Calculated properties

formula & space group & case & theory & remark & mean electron effective mass [m_e] & lab value \\
\hline
Hg2NCl & P63/mmc & - & PBEsol & - & 0.35 & - \\
C14H12F12I2N2 & P-1, No. 2 & P = 2 GPa & HISS & doubtful & 4.23 & - \\
C10H18Br2N4S2Sn & P-1, No. 2 & under uniaxial strain of +2.4% in the [010] direction & optB88-vdW & doubtful: the cells may differ in a second way, such as a distortion that only some of them made, so their differences needn't come from the stated change & 4.13 & - \\
Cd6Pb2SSe4Te3 & Fmm2, No. 42 & - & r2SCAN & - & 0.27 & - \\
Ag2Mo2O7 & P-1, No. 2 & biaxially strained by -2% in the (100) plane & r2SCAN+rVV10 & - & 2.23 & - \\
Ge2PbS3 & P-3m1, No. 164 & - & LAK & - & 0.18 & - \\
Br2ClCs2INi & Pm, No. 6 & - & PBEsol & doubtful & 1.22 & - \\
C18H8B2N4O4 & P-1, No. 2 & - & rVV10 & doubtful & 2.55 & - \\
CdMgS2 & P3m1, No. 156 & lattice fixed to that of MgZnS2 & LDA & - & 0.20 & - \\
CaPb2O5 & C2/c & - & PBEsol & - & 0.21 & - \\
Bi2O2Se & I4/mmm, No. 139 & - & PBEsol & - & 0.16 & electron mass = 0.14 m_e (body-centred tetragonal, single crystal, in the basal plane, 10 K, ARPES) \\
GeO5Sr3 & P-43m, No. 215 & - & LDA & - & 0.38 & - \\
Lu2Mg2O5 & P6_3/mmc, No. 194 & - & HSE06 & - & 0.40 & - \\
AlCaF5 & Immm, No. 71 & lattice fixed to that of CaCoF5 & PBEsol & - & 0.58 & - \\
HfS5TeZr2 & P1, No. 1 & biaxially strained by -1% in the (001) plane & optPBE-vdW & doubtful & 0.56 & - \\
HgLi2SSe3Si & Cm, No. 8 & - & r2SCAN-L & - & 0.21 & - \\